When V3Hf2Ta3C8 in P2/m, #10 is calculated with GGA-PBEsol, the density is 11.44 g/cm^3, the average nearest-neighbor distance is 2.150 Å, the lattice parameter a is 5.359 Å, the lattice constant b is 3.097 Å, the unit cell dimension c is 10.21 Å and the angle between the a and c axes of the conventional cell is 100.1 deg.
We ran HSE on SrLi2O2 in I41/amd, #141 and found that its density is 3.252 g/cm^3, its average nearest-neighbor distance is 1.942 Å, its lattice parameter a is 5.229 Å, its unit cell dimension c is 9.974 Å and its average Li-site bond length (2 nearest neighbors) is 1.803 Å.
We ran r²SCAN on Ba2CaTaSe6 in C2/m, #12 and found that its density is 5.510 g/cm^3, its average nearest-neighbor distance is 2.731 Å, its lattice parameter a is 12.95 Å, its lattice constant b is 6.950 Å, its unit cell dimension c is 7.956 Å and its angle between the a and c axes of the conventional cell is 125.3 deg.
When SrAuSeF in P4/nmm, #129 is calculated with GGA-PBEsol, the density is 8.241 g/cm^3, the average nearest-neighbor distance is 2.624 Å, the lattice parameter a is 4.133 Å, the unit cell dimension c is 9.023 Å and the average Au-site bond length (4 nearest neighbors) is 2.757 Å.
In experiments on LuCl3 (C2/m), the density is 3.98 g/cm³. We ran r2SCAN+D3(BJ) on LuCl3 in P63/m and found that its density is 4.834 g/cm^3, its average nearest-neighbor distance is 2.654 Å, its lattice parameter a is 7.802 Å, its unit cell dimension c is 3.666 Å and its average Cl-site bond length (2 nearest neighbors) is 2.654 Å.
When Mg2Mo3O8 in C2/m, #12 is calculated with r²SCAN, the density is 5.437 g/cm^3, the average nearest-neighbor distance is 2.008 Å, the lattice constant b is 5.640 Å and the average Mo-site bond length (6 nearest neighbors) is 2.035 Å.
We ran r2SCAN+rVV10 on SnGe2S4Te2 in Cm, #8 and found that its density is 5.038 g/cm^3, its average nearest-neighbor distance is 2.493 Å, its lattice parameter a is 13.35 Å, its lattice constant b is 3.662 Å, its unit cell dimension c is 9.042 Å and its angle between the a and c axes of the conventional cell is 105.1 deg.
We ran r²SCAN on Zr2FeRh in Cmmm, #65 and found that its density is 8.287 g/cm^3, its average nearest-neighbor distance is 2.794 Å, its lattice parameter a is 6.507 Å, its lattice constant b is 12.93 Å, its unit cell dimension c is 3.250 Å and its average Fe-site bond length (8 nearest neighbors) is 2.790 Å.
When Zr6FeMg5 in Immm is calculated with GGA-PBEsol, the density is 4.888 g/cm^3, the average nearest-neighbor distance is 2.800 Å, the lattice parameter a is 4.866 Å, the lattice constant b is 7.085 Å, the unit cell dimension c is 14.28 Å and the average Mg-site bond length (14 nearest neighbors) is 3.223 Å.
When Hf2PtSi2 in C2/m, #12 is calculated with r²SCAN, the density is 12.16 g/cm^3, the average nearest-neighbor distance is 2.523 Å, the lattice parameter a is 10.10 Å, the lattice constant b is 3.937 Å, the unit cell dimension c is 9.451 Å and the angle between the a and c axes of the conventional cell is 117.8 deg.
In the lab, MgSe (Fm-3m) shows a density of 4.21 g/cm³ (rock salt) and a = 5.462 Å (rock salt). We ran GGA-PBEsol on rock-salt MgSe and found that its density is 4.242 g/cm^3, its average nearest-neighbor distance is 2.724 Å, its lattice parameter a is 5.448 Å and its average Mg-site bond length (6 nearest neighbors) is 2.724 Å.
We ran r2SCAN+D3(BJ) on ordered Ti0.5Zr0.5SSe in P-3m1, #164 and found that its density is 4.484 g/cm^3, its average nearest-neighbor distance is 2.535 Å, its lattice parameter a is 3.611 Å, its unit cell dimension c is 23.68 Å and its average Zr-site bond length (6 nearest neighbors) is 2.602 Å.
We ran GGA-PBEsol on Mn2AlSi in I4/mmm (spins alternating (110) planes) and found that its density is 5.940 g/cm^3 and its average nearest-neighbor distance is 2.468 Å.
When Rb2GeClBr3 in Immm, #71 is calculated with r²SCAN, the density is 3.516 g/cm^3, the average nearest-neighbor distance is 2.916 Å, the lattice parameter a is 5.217 Å, the lattice constant b is 5.430 Å, the unit cell dimension c is 17.30 Å and the average Rb-site bond length (9 nearest neighbors) is 3.659 Å.
When K2ZrF4Br2 in I4/mmm, #139 is calculated with HSE, the density is 2.956 g/cm^3, the average nearest-neighbor distance is 2.309 Å, the lattice parameter a is 7.107 Å, the unit cell dimension c is 9.013 Å and the mean distance between the F site and its first-shell neighbors is 1.995 Å.
Experiment gives TlInSe2 (I4/mcm) a density of 7.18 g/cm³ (tetragonal, single crystal, 293 K) and a = 8.075 Å. We ran r²SCAN on tetragonal TlInSe2 in I4/mcm and found that its density is 6.863 g/cm^3, its average nearest-neighbor distance is 2.831 Å, its lattice parameter a is 8.178 Å, its unit cell dimension c is 6.905 Å and its average Se-site bond length (2 nearest neighbors) is 2.624 Å.
We ran r²SCAN on Ir2PtAl3 in Cmmm, #65 and found that its density is 13.27 g/cm^3, its average nearest-neighbor distance is 2.614 Å, its lattice parameter a is 4.063 Å, its lattice constant b is 12.20 Å, its unit cell dimension c is 3.335 Å and its average Ir-site bond length (14 nearest neighbors) is 2.797 Å.
When ZrVS4 in P-3m1, #164 is calculated with rVV10, the density is 3.650 g/cm^3, the average nearest-neighbor distance is 2.497 Å, the lattice parameter a is 3.529 Å, the unit cell dimension c is 11.41 Å and the average Zr-site bond length (6 nearest neighbors) is 2.555 Å.
We ran GGA-PBEsol on UNiSn5 in P4/mmm, #123 and found that its density is 9.493 g/cm^3, its average nearest-neighbor distance is 2.851 Å, its lattice parameter a is 4.533 Å, its unit cell dimension c is 7.579 Å and its average Ni-site bond length (8 nearest neighbors) is 2.710 Å.
We ran r²SCAN on TiAgCu2 in Pmm2, #25 and found that its density is 8.222 g/cm^3, its average nearest-neighbor distance is 2.595 Å, its lattice parameter a is 2.754 Å, its lattice constant b is 8.868 Å, its unit cell dimension c is 4.679 Å and its average Ti-site bond length (12 nearest neighbors) is 2.769 Å.
When TaFeNi2 in P4/mmm, #123 is calculated with r²SCAN, the density is 12.11 g/cm^3, the average nearest-neighbor distance is 2.533 Å, the lattice parameter a is 3.583 Å, the unit cell dimension c is 3.783 Å and the d_min(Ni–any atom) is 2.533 Å.
As measured, Ba2CdOsO6 (Fm-3m) has a = 8.363 Å (double perovskite). We ran GGA-PBEsol on cubic double perovskite Ba2CdOsO6 and found that its density is 7.878 g/cm^3, its average nearest-neighbor distance is 2.149 Å, its lattice parameter a is 8.280 Å and its average Os-site bond length (6 nearest neighbors) is 1.915 Å.
When ordered Ba0.5Sr0.5Ca2PBi in I4mm, #107 is calculated with HSE, the density is 3.889 g/cm^3, the average nearest-neighbor distance is 2.922 Å, the lattice parameter a is 7.582 Å, the unit cell dimension c is 12.85 Å and the average Bi-site bond length (4 nearest neighbors) is 3.376 Å.
When BaAg2MnO4 in I222, #23 is calculated with GGA-PBEsol, the density is 6.706 g/cm^3, the average nearest-neighbor distance is 2.025 Å, the lattice parameter a is 5.455 Å, the lattice constant b is 6.102 Å, the unit cell dimension c is 7.022 Å and the average O-site bond length (3 nearest neighbors) is 2.115 Å.